ScInAl$_2$N$_4$ in #166 by PBEsol => lowest optical phonon at the zone centre (negative if imaginary) 116.4 cm⁻¹, mean electronic relative permittivity 7.638, long-wavelength refractive index (mean over directions) 2.764, birefringence (extraordinary less ordinary index) 0.021
Ir$_3$Ga in #65 by HSE12 => volume 14.0 Å³/atom
BeCd3Te4 in I-42m by HSE06 => lattice constant a 6.331 Å, lattice constant c 12.58 Å, density 5.644 g/cm³, mean distance to the nearest neighbour 2.605 Å, mean distance from Cd to its 4 nearest neighbours 2.836 Å
zinc-blende HgTe, pressure: 8 GPa by HSE06 => theoretical band gap 0.37 eV; vs experiment: HgTe (F-43m) at ambient pressure: band gap = 0 eV (a semimetal, at an unstated temperature)
BeMg$_3$S$_3$Se in #160 by LDA => energy of formation -1.26 eV/atom
ordered In$_{0.4}$Al$_{0.6}$N in #160, pressure: 15 GPa by PBEsol (remark: doubtful) => mean electronic relative permittivity 5.737, long-wavelength refractive index (mean over directions) 2.395
TaAg$_2$Cu$_3$ in #99 by MACE-MPA-0 (machine-learned potential) => elastic constant C44 64.85 GPa, Poisson's ratio (Hill average) 0.355, longitudinal speed of sound in a polycrystal 3.866 km/s, transverse speed of sound in a polycrystal 1.834 km/s, elastic Debye temperature 249.3 K
TaAu3 in P4/mmm by r2SCAN => energy of formation -0.08 eV/atom